DFT results

## ScP3O8F2 (C2)
r2SCAN, of the electrons alone, at long wavelengths results
optical index n: 1.416
optical anisotropy Δn: 0.039

## potassium thioantimonate (I-43m)
DFT (r2SCAN) results
ε_elec from r2SCAN: 3.68

## Pa2Re3Al9 (Cmcm)
DFT (r2SCAN) results
heat of formation: -0.35 eV atom⁻¹

## B2 sodium chloride
DFT (r2SCAN) results
ε_inf: 2.60
experiment: NaCl (Fm-3m): electronic permittivity 2.25 (table mostly at 300 K)

## lanthanum phosphate (I4_1/amd)
hybrid DFT (HSE06) results
calculated direct band gap: 7.29 eV
experiment: LaPO4 (P21/c): band gap 8.7 eV

## CaLaCo4B4 (P4/mmm)
r2SCAN+rVV10 results
V_zz(La): -25.50 10²¹ V/m²
η_Q(La): 0.00
highest ¹³⁹La NQR frequency: 27.21 MHz
¹³⁹La QCC: 127.0 MHz

## LiBiTe2 (P4mm)
DFT (r2SCAN) results
net magnetic moment μ: 0.00 μB/atom

## half-Heusler ZrRuSb
isotropic Eliashberg theory in r2SCAN results
T_c obtained from the isotropic Eliashberg equations with the r²SCAN functional: 7.4 K

## bismuth manganite (R3c)
r2SCAN+rVV10 results
maximum magnetic moment on an individual atom: 3.40 Bohr magnetons
J_s: 0.77 T
unsigned degree of spin polarisation at E_F: 100 %
energy change from FM to the most stable non-FM ordering: 95 meV per magnetic atom
experiment: BiMnO3 (monoclinic distorted perovskite, C2/c): saturation moment per atom 0.72 μB (ceramic, 5 K, magnetometry); BiMnO3 (monoclinic perovskite, C2): ordered moment 3.2 μB (for Mn, 20 K, neutron powder diffraction)

## BaZnTh2N4 (P-3m1)
hybrid DFT (HSE06) results
calculated energy band gap: 1.80 eV

## Li2GeSe3 (Cmc2_1)
DFT (r2SCAN) results
ε_inf: 5.15
lowest optical phonon frequency at Γ: 49 cm⁻¹
highest phonon frequency at Γ with the non-analytical term correction: 377 cm⁻¹
Pekar factor 1/ε_∞ − 1/ε_0: 0.0633

## MgRhH (I4/mmm)
r2SCAN+rVV10, from the Fermi surface results
mean free-carrier plasma frequency ω_pl: 3.85 eV

## Ga4Al6Sn (I4/mmm)
DFT (r2SCAN) results
hyperbolic bandwidth: 0.00 eV
chroma C*: 0.00
color coordinate L*: 97
redness (a*): 0.00
colour coordinate b*: 0.00
minimum ħω_p over polarizations: 7.83 eV

## Pb2ThSe4 (I-42d)
r2SCAN+rVV10 results
heat of formation: -1.20 eV atom⁻¹

## CdNiBr4 (R-3m)
r2SCAN+rVV10 results
crystallographic density D_x: 5.25 g/cc
E_hull (compound itself excluded from the hull): 28 meV/atom
cohesive energy E_c: 2.87 eV atom⁻¹

## LiAu3Te2 (R-3m)
r2SCAN+rVV10 results
volume: 28.0 Å³/atom

## Cs3Na3Lu2F12 (Ia-3d)
DFT (r2SCAN) results
crystallographic density D_x: 4.37 g/cc
E_hull (compound itself excluded from the hull): 64 meV/atom
cohesive energy E_c: 4.74 eV atom⁻¹

## Ba2IrC2 (P-3m1)
DFT (PBE) results
crystallographic density D_x: 6.82 g/cc
E_hull (compound itself excluded from the hull): -106 meV/atom
cohesive energy E_c: 5.56 eV atom⁻¹
DOS at the Fermi level: 0.77 per eV per atom

## Sr4PtSe3 (Pm-3m)
r2SCAN+rVV10 results
net magnetic moment μ: 0.00 μB/atom

## V2IrB2 (P4/mbm)
DFT (PBEsol) results
volume: 10.1 Å³/atom

## YTc2Si2 (I4/mmm)
DFT (r2SCAN) results
remark: the magnetic order is undecided
maximum magnetic moment on an individual atom: 0.18 Bohr magnetons
J_s: 0.06 T
unsigned degree of spin polarisation at E_F: 23 %
energy change from FM to the most stable non-FM ordering: 2 meV per magnetic atom

## L12 ZrIr3 (Pm-3m)
PBEsol with the coupling to phonons results
electronic heat capacity coefficient γ_el: 10.41 mJ/(mol K²)

## Ba2ZrTiO6 (Fm-3m)
r2SCAN+rVV10 results
crystallographic density D_x: 6.21 g/cc
E_hull (compound itself excluded from the hull): -2 meV/atom
cohesive energy E_c: 6.82 eV atom⁻¹

## Li5MgSiP (P-6m2)
DFT (r2SCAN) results
calculated energy band gap: 0.06 eV